DFT results

Task: estimate the PET-OMAD-S (machine-learned potential) result for CsKRb2Li4Te4 [No. 107].
Answer: ΔHf -1.07 eV per atom

Q: What does DFT (r2SCAN) give for Ge4Se3Te [Cmmm]?
A: The ΔHf is -0.09 eV per atom.

Q: What does hybrid DFT (HSE06) give for AlGa3SnAs2Se [No. 8]?
A: The ΔHf is -0.38 eV per atom.

Q: What does DFT-PBEsol give for Pb7Si3 [No. 160]?
A: The ΔHf is 0.42 eV per atom.

Q: What does DFT (LDA) give for CaCo2Si2 [No. 139] (remark: doubtful: it includes the strain energy of another functional's geometry)?
A: The ΔHf is -0.74 eV per atom.

Task: estimate the DFT (LDA) result for Pt3TeS2Se3 [No. 8] (remark: doubtful: it includes the strain energy of another functional's geometry).
Answer: ΔHf -0.42 eV per atom

Task: estimate the hybrid DFT (HSE06) result for Ag2GeTe3 [No. 44] (remark: doubtful: it includes the strain energy of another functional's geometry).
Answer: ΔHf -0.14 eV per atom

Task: estimate the DFT (r2SCAN) result for In2GaAlSb4 [No. 25].
Answer: ΔHf -0.23 eV per atom

Q: What does SOGGA11 give for PtAgCu [No. 107]?
A: The ΔHf is -0.04 eV per atom.

Task: estimate the r2SCAN+D3(BJ)-ATM result for InGaAl2Sb2As2 [No. 8].
Answer: ΔHf -0.33 eV per atom

Task: estimate the SOGGA result for AgAu2Al [No. 194].
Answer: ΔHf -0.18 eV per atom

Q: What does optB88-vdW give for SnAlSe [No. 129]?
A: The ΔHf is -0.09 eV per atom.

Q: What does hybrid DFT (HSE06) give for MgOsO4 [Pnc2]?
A: The ΔHf is -1.46 eV per atom.

Q: What does SOGGA give for Ti2N (dititanium nitride) [No. 166]?
A: The ΔHf is -1.42 eV per atom.
Measurements on Ti2N (P42/mnm) find a formation enthalpy of -397.4 kJ/mol (handbook value quoted as experimental).

Task: estimate the DFT (r2SCAN) result for MgPt2Cd [I4/mmm].
Answer: ΔHf -0.65 eV per atom

Task: estimate the r2SCAN+SOC result for Hf2Zr4Ga3N3 [No. 1].
Answer: ΔHf -1.23 eV per atom

Q: What does DFT-PBEsol give for NaCd2AlS4 [No. 121]?
A: The ΔHf is -0.92 eV per atom.

Q: What does WC give for Sr2MnZnO2Se2 [Cm] (remark: doubtful: it includes the strain energy of another functional's geometry)?
A: The ΔHf is -1.85 eV per atom.

Task: estimate the hybrid DFT (HSE06) result for Cs3H2F [No. 71].
Answer: ΔHf -1.02 eV per atom

Q: What does DFT (r2SCAN) give for Zn2Cd2SSeTe2 [No. 42]?
A: The ΔHf is -0.66 eV per atom.

Q: What does optB88-vdW give for AgZnIn2 [No. 38] (remark: doubtful: it includes the strain energy of another functional's geometry)?
A: The ΔHf is 0.02 eV per atom.

Task: estimate the PET-OMAD-S (machine-learned potential) result for BaAl2S2Se2 [No. 66].
Answer: ΔHf -1.38 eV per atom

Q: What does DFT-PBEsol give for B3AlP3As [No. 38]?
A: The ΔHf is -0.09 eV per atom.

Task: estimate the r2SCAN+D3(BJ) result for In3AlP3Sb [No. 8].
Answer: ΔHf -0.34 eV per atom

Task: estimate the DFT (LDA) result for Cu4SnP10 [No. 160] (remark: doubtful: it includes the strain energy of another functional's geometry).
Answer: ΔHf -0.14 eV per atom

Q: What does PET-MAD-S 1.6+D3(BJ) (machine-learned potential) give for LiTaRuGe [F-43m]?
A: The ΔHf is -0.40 eV per atom.

Q: What does PET-OMAD-S (machine-learned potential) give for Ga4Al3P7 [No. 160]?
A: The ΔHf is -0.47 eV per atom.

Task: estimate the DFT-PBEsol result for ordered TaW0.5Mo1.5 [No. 38].
Answer: ΔHf -0.09 eV per atom

Task: estimate the DFT (r2SCAN) result for La2Ag2O5 [No. 12].
Answer: ΔHf -2.11 eV per atom

Q: What does hybrid DFT (HSE06) give for SrNiSnGe2 [No. 107]?
A: The ΔHf is -0.41 eV per atom.

Q: What does DFT-PBEsol give for CoPtMn [Imm2] (remark: doubtful)?
A: The ΔHf is -0.08 eV per atom.

Task: estimate the GAM result for Cs2Co4Se3S [No. 38] (remark: doubtful).
Answer: ΔHf -0.25 eV per atom